1. ordered CdTe<sub>0.2</sub>S<sub>0.8</sub> (space group I-4): r²SCAN with independent particles and HSE06's gap, at long wavelengths IPA birefringence Δn(0) in the static limit 0.002, static refractive index in the independent-particle approximation 2.39
2. Zr3V3N (space group Fd-3m): r²SCAN, for the best-conducting or the mean polarisation (remark: above a zero of ε1 at 1.44 eV that is too damped to count) E<sub>pl</sub> of the lowest plasmon mode (best-conducting or average polarization) 17.37 eV
3. Y2ZrO5 (space group C2/c): r²SCAN+rVV10 G-modulus 60 GPa, modulus of elasticity in tension 159 GPa
4. AgAlTe<sub>4</sub>Zn<sub>2</sub> (space group I-42m): r²SCAN+rVV10 crystal density 5.52 g/cc, energy above the convex hull of competing phases 5 meV/atom, cohesive energy E<sub>c</sub> 3.00 eV/atom
5. Al<sub>2</sub>BeS<sub>4</sub> (space group I-4): hybrid DFT (HSE06) calculated E<sub>g</sub> (direct) 3.96 eV, crystal density 2.37 g/cc, energy above the convex hull of competing phases 9 meV/atom
6. BaSn<sub>2</sub>Zn<sub>2</sub> (space group P4/nmm): the Boltzmann equation for a metal (r²SCAN, scaled by Ziman's formula, with PBEsol's spin-orbit correction) Ziman resistivity ρ<sub>e</sub>-ph at T = 77 K (r²SCAN plus SOC correction, if any) 5.11 μΩ cm
7. CuScSe<sub>2</sub> (space group C2/m): ensemble Monte Carlo (on r²SCAN's valleys corrected by HSE06) (remark: with imaginary phonons left out, with couplings borrowed from higher states) electron velocity roll-off from the peak field E<sub>p</sub> to 2E_p 21 %, electron peak velocity v<sub>peak</sub> 0.59 10⁷ cm/s, electric field to reach 90% of the maximum electron drift velocity 150 kV/cm, MC-simulated electron mobility μ<sub>n</sub> along the applied field 55 cm² V⁻¹ s⁻¹, field E<sub>peak</sub> of maximum electron drift velocity 230 kV/cm, average carrier energy for electrons under a 20 kV/cm applied field 0.043 eV
8. SSc<sub>2</sub> (space group P4/nmm): r²SCAN, for the best-conducting or the mean polarisation (remark: above a zero of ε1 at 2.52 eV that is too damped to count) E<sub>pl</sub> of the lowest plasmon mode (best-conducting or average polarization) 12.54 eV
9. ZnPdF6 (space group R-3): hybrid DFT (HSE06) calculated electronic band gap 3.9 eV
10. InPrTe<sub>2</sub> (space group R-3m): r²SCAN+rVV10 (remark: without scattering by electrons) lattice thermal conductivity along the a axis at 300 K from the Boltzmann transport equation with r2SCAN 1.39 W/m·K, component of the lattice thermal conductivity tensor along b at 300 K (DFT-r2SCAN, BTE) 1.39 W/m·K, κ<sub>L</sub>,c(300 K) from DFT (r2SCAN) + phonon BTE 1.12 W/m·K, isotopically pure average lattice thermal conductivity at 300 K (r2SCAN, BTE) 1.30 W/m·K, maximum directional lattice thermal conductivity at 300 K from the Boltzmann transport equation with r2SCAN 1.39 W/m·K
11. GeLiTe<sub>2</sub> (space group P-1): DFT (r2SCAN) crystal density 4.74 g/cc, energy above the convex hull of competing phases -14 meV/atom, cohesive energy E<sub>c</sub> 3.00 eV/atom; vs measured: GeLiTe2 (triclinic): density = 4.9 g/cm³ (X-ray density)
12. Ti2TaAlC2 (space group P63/mmc): DFT (r2SCAN) crystal density 7.01 g/cc, energy above the convex hull of competing phases -13 meV/atom, cohesive energy E<sub>c</sub> 6.86 eV/atom, D(E<sub>F</sub>) 0.38 per eV per atom
13. Cd<sub>3</sub>SSe<sub>2</sub> (space group Cc): vdW-DF-cx magnetization M 0.0 μB per atom
14. La<sub>4</sub>SnTe<sub>3</sub> (space group Cmmm): DFT (r2SCAN) cell volume per atom 35 Å3/atom
15. Cu<sub>2</sub>GdO<sub>4</sub> (space group C2/c): hybrid DFT (HSE06) (remark: without scattering by spins) κ<sub>lat</sub> (a axis, 300 K, HSE06 BTE) 14.25 W/m·K, lattice thermal conductivity along the b axis at 300 K from the Boltzmann transport equation with HSE06 14.79 W/m·K, κ<sub>L</sub> along c at 300 K (HSE06, phonon BTE) 14.62 W/m·K, direction-averaged LTC in the isotopically pure limit at 300 K (phonon BTE at the HSE06 level) 14.02 W/m·K, largest eigenvalue of the κ<sub>l</sub> tensor at 300 K (HSE06 + BTE) 14.94 W/m·K
16. Rb<sub>3</sub>SSe<sub>2</sub> (space group P-62m): hybrid DFT (HSE06) calculated E<sub>g</sub> (direct) 2.18 eV, calculated fundamental gap including spin–orbit effects 1.79 eV
17. Mg2GaPN4 (space group Pmn21): AMSET without the carriers' screening of phonons (r²SCAN's bands fitted to HSE06's, with spin-orbit coupling) relative contribution of polar optical phonons to electron scattering in the pure crystal at 600 K 87 %, thermoelectric power factor (PF) anisotropy ratio, best/worst axis, with electron doping optimised for the best axis (AMSET, T = 600 K) 2.0, peak n-type thermoelectric power factor S²σ at 600 K along the most favorable axis, from AMSET 3.9 μW/(cm K²), n-type electrical conductivity from AMSET at a carrier density of 10¹⁹ cm⁻³ and T = 600 K 56 S/cm, electron drift mobility μ computed using AMSET at a carrier density of 10¹⁹ cm⁻³ and 600 K 35 cm² V⁻¹ s⁻¹
18. Al<sub>3</sub>BaCu<sub>2</sub> (space group P6/mmm): DFT (r2SCAN) lowest principal value of ρ<sub>e</sub>-ph at 300 K from the r2SCAN functional 12.63 μΩ cm, ρ<sub>max</sub>/ρ<sub>min</sub> over crystal directions in r2SCAN 1.65, phonon-limited resistivity at 77 K from the Ziman formula (r2SCAN) 2.53 μΩ cm, r2SCAN phonon-limited TCR at 300 K 0.370 % per K, electron mean free time in the Drude model at 300 K 11.8 fs, plasma energy ħω_p (r2SCAN) 4.92 eV
19. HgMg<sub>2</sub>Te<sub>3</sub> (space group Cc): hybrid DFT (HSE06) cell volume per atom 34 Å3/atom
20. rock-salt titanium monoxide: DFT (PBEsol) G-modulus 69 GPa, modulus of elasticity in tension 190 GPa
21. BaIn<sub>4</sub>Ir (space group Pmma): DFT (r2SCAN) spectral width of the hyperbolic region 0.00 eV, chroma √(a*² + b*²) 5, L* 82, a* (redness/greenness) 0.00, b* component in CIE L*a*b* color space 4, lowest of the three principal plasma energies 2.81 eV
22. thortveitite-type scandium disilicate: Boltzmann equation in r²SCAN off-diagonal fraction κ<sub>OD</sub>/κ<sub>L</sub> at 300 K (BTE, r2SCAN) 4.33 %, max/min LTC anisotropy at 300 K (DFT-r2SCAN + BTE) 1.10, lattice thermal conductivity along the least conductive direction at 300 K (BTE, r2SCAN) 8.97 W/m·K, mean relative phonon linewidth at 300 K (r2SCAN) 1.7 %, average lattice thermal conductivity at 300 K from the Boltzmann transport equation with r2SCAN 9.54 W/m·K; vs measured: thermal conductivity = 9.3 W/(m K) (polycrystal, 295 K, steady-state thermoreflectance)
23. sulvanite-type Cu<sub>3</sub>NbTe<sub>4</sub>: DFT (r2SCAN) crystal density 6.23 g/cc, energy above the convex hull of competing phases -102 meV/atom, cohesive energy E<sub>c</sub> 3.76 eV/atom
24. Cd<sub>3</sub>Mg<sub>6</sub>Tl (space group P2<sub>1</sub>/m): DFT (r2SCAN) heat of formation -0.1 eV/atom